First-principles data

| Formula | Space group | Case | Functional | Remark | Result | measured |
|---|---|---|---|---|---|---|
| sinoite (Si2N2O) | - | - | GW (G₀W₀@PBE) | - | theoretical Eg^dir 7.084 eV | - |
| Sn2GeSiO8 | I-4 | - | HSE06@PBE | - | theoretical band gap 3.08 eV | - |
| SnGeSeTe | Pmn2_1 | - | r2SCAN | - | theoretical Eg^dir 0.644 eV | - |
| Pt2Cu | I4/mmm | - | PBE | - | formation enthalpy -0.09 eV/atom | - |
| KLuS2 | R-3m | - | r2SCAN | - | direction-averaged hole mass mh (harmonic mean) 0.538 mₑ | - |
| InNa3O2 | Pmmm | - | LDA | - | formation enthalpy -1.21 eV/atom | - |
| thortveitite-type Lu2Si2O7 | - | (001) biaxial strain, ε = +3% | SevenNet-l3i5 (machine-learned potential) | - | strain energy 14.93 meV per atom; average in-plane normal stress (+ tensile, − compressive) 6.140 GPa | - |
| Zr6FeTe2 | P-62m | -3% uniaxial strain along [1-100] | PBEsol | doubtful | uniaxial stress (tension positive) -4.940 GPa | - |
| K2TiMoO6 | P4/mmm | pressure: 5 GPa | r2SCAN | - | average DOS within approximately ±0.2 eV of the Fermi level 0.091 states/eV per atom | - |
| Cu3TaSe2Te2 | Cmm2 | - | PET-OMat-S (machine-learned potential) | - | formation enthalpy -0.39 eV/atom | - |
| PtNi2PdGe2Si2 | Pm | on the lattice of PtCoNi2Ge2Si2 | rSCAN | - | average DOS within approximately ±0.2 eV of the Fermi level 0.225 states/eV per atom | - |
| WSe3 | P4/ncc | (001) biaxial strain, ε = -0.5% | r2SCAN+D3(BJ) | - | direction-averaged hole mass mh (harmonic mean) 1.345 mₑ; strain energy 0.699 meV per atom; average in-plane normal stress (+ tensile, − compressive) -0.756 GPa | - |
| defect chalcopyrite CdGa2Se4 | - | (110) biaxial strain, ε = +0.75% | HSE06@PBE | - | theoretical band gap 2.20 eV | unstrained CdGa2Se4 (I-4): band gap 2.43 eV |
| In8Te3Se3S2 | Pm | - | PET-MAD-S 1.6+D3(BJ) (machine-learned potential) | - | formation enthalpy -0.60 eV/atom | - |
| MgAl2S2Se2 | R-3m | (0001)-plane biaxial strain: -2.4%, cell clamped out of plane | MACE-MPA-0+D3(BJ) (machine-learned potential) | without LO-TO splitting | top zone-centre optical mode 585 cm⁻¹ | - |
| GeSi7 | Cm | - | Tersoff (force field) | - | lowest zone-centre optic mode frequency (negative when imaginary) 143.0 cm⁻¹ | - |
| LaFeTe3 | Pm-3m | - | LDA | doubtful | cell volume per atom 25.7 Å^3/atom | - |
| PbSi3 | P-4m2 | on the lattice of GeSi3 | PBEsol | - | average DOS within approximately ±0.2 eV of the Fermi level 0.081 states/eV per atom | - |
| AlInO3 | R-3 | - | SevenNet-0 (machine-learned potential) | - | bulk modulus B 175 GPa | - |
| SiGe | Pmma | (010) biaxial strain, ε = -3% | PBEsol | without LO-TO splitting | top zone-centre optical mode 510 cm⁻¹ | Si0.5Ge0.5 (diamond-type random alloy, Fd-3m): highest zone-centre phonon 490 cm⁻¹ (film, 300 K, Raman scattering) |
| HgBi2 | P6/mmm | - | PBE | - | theoretical density 11.09 g/cm^3; mean nearest-neighbor separation 3.292 Å; lattice constant a 5.674 Å; c-axis length 3.323 Å; Hg-site bond length averaged over the 14 nearest neighbours 3.623 Å | - |
| CoAg4 | P-1 | - | revPBE | - | average DOS within approximately ±0.4 eV of the Fermi level 0.812 states/eV per atom; maximum atom-resolved spin moment 1.821 Bohr magnetons | - |
| HfTi3O8 | Immm | +2% [010] uniaxial strain | MACE-MPA-0+D3(BJ) (machine-learned potential) | - | strain energy 5.125 meV per atom; uniaxial stress (tension positive) 7.304 GPa | - |
| TiTaMoAl | F-43m | - | PBE | without LO-TO splitting | top zone-centre optical mode 318 cm⁻¹ | - |
| SnSiGe2 | P-4m2 | - | PET-OMAD-S (machine-learned potential) | - | cell volume per atom 24.6 Å^3/atom | - |
| RuIrCu4Al6 | P2/m | - | SevenNet-0 (machine-learned potential) | - | lowest zone-centre optic mode frequency (negative when imaginary) -71.85 cm⁻¹ | - |
| Nb3WMo3 | R3m | (0001)-plane biaxial strain: +3%, cell clamped out of plane | PET-OMAD-S (machine-learned potential) | - | strain energy 40.00 meV per atom; average in-plane normal stress (+ tensile, − compressive) 12.00 GPa | - |
| hexagonal MoP | - | pressure: 3 GPa | SevenNet-0 (machine-learned potential) | - | cell volume per atom 14.4 Å^3/atom | MoP (P-6m2) at ambient pressure: volume 14.35 Å³/atom (diffraction) |
| In3PAs2 | I-4m2 | - | PBE | - | C44 35.19 GPa; ν_VRH 0.280; empirical Vickers hardness estimate 4.042 GPa; vL (polycrystal) 4.143 km s⁻¹; vt (polycrystal) 2.292 km s⁻¹; θD from elastic constants 248.8 K | - |
| NaYO2 | R-3m | - | PBE | - | theoretical density 4.242 g/cm^3; mean nearest-neighbor separation 2.358 Å; lattice constant a 3.416 Å; c-axis length 16.73 Å; Y-site bond length averaged over the 6 nearest neighbours 2.293 Å | a = 3.405, c = 16.601 Å (powder XRD) |
| Ga7SbAs8 | Pm | - | GFN1-xTB (tight binding) | - | cell volume per atom 24.7 Å^3/atom | - |
| ZrCoBi | F-43m | -1% uniaxial strain along [001] | PBEsol | - | theoretical density 10.37 g/cm^3; mean nearest-neighbor separation 2.654 Å; shortest Co–neighbor distance in the first coordination shell 2.654 Å; maximum first-shell bond length around cobalt 2.654 Å; mean transverse normal strain 0.215 % | - |